r²SCAN run on Hg3Zn3SeS3Te2 in Cm finished: V/N = 26 A^3/atom
PBEsol+SOC run on L12 PtNi3 in Pm-3m finished: net magnetization = 0.5 Bohr magnetons per atom; vs expt.: saturation moment per atom = 0.38 μB (Cu3Au type (L1_2), ordered, annealed, ordered; extrapolated to 0 K)
HSE06 run on Ag3AsS4 (100) in I-42m, film thickness 8.4 Å finished: valence band maximum below the vacuum level = 6.5 eV
mBEEF run on In2Al8N8SbAs in P-4 (remark: doubtful: it includes the strain energy of another functional's geometry) finished: ΔE_mix vs. I-4 InAl4N4As and I-4 InAl4N4Sb = 6.185 meV per atom
GGA-PBEsol run on scandium nitride (Sc6N5) in C2/m finished: bulk elastic modulus = 175 GPa
BEEF-vdW run on ordered PdTeSe0.5S0.5 (100) in P21, film thickness 18.3 Å finished: workfunction = 5.0 eV
HSE06 run on ordered Hg0.25Zn0.75S (11-20) in P3m1, film thickness 5.8 Å finished: theoretical band-gap energy = 3.1 eV
r²SCAN run on strontium zinc phosphide (SrZn2P2) in I4/mmm, (101) face, film thickness 11.2 Å finished: theoretical minimum direct band gap = 1.337 eV; vs expt.: bulk SrZn2P2 (P-3m1): smallest direct gap = 1.89 eV (powder, diffuse reflectance)
GGA-PBEsol run on cesium gallium phosphide (CsGaP) in Immm, (100) face, film thickness 5.8 Å (remark: doubtful: the run may have ended in a false, metastable or unconverged electronic or spin state) finished: workfunction = 3.1 eV
vdW-DF-C09 run on tin gallium oxide (SnGa2O4) in Ama2, neutral tin vacancy defect, 42-atom supercell, elemental reference states (remark: doubtful: it includes the strain energy of another functional's geometry) finished: formation enthalpy = 4.1 eV
GGA-PBEsol run on BaLa3 intermetallic in P4/mmm, (110) face, film thickness 10.5 Å finished: workfunction = 2.6 eV
GAM run on sodium lithium telluride (NaLiTe) in Pnma, (010) face, film thickness 11.4 Å finished: surface energy = 0.3 J/m2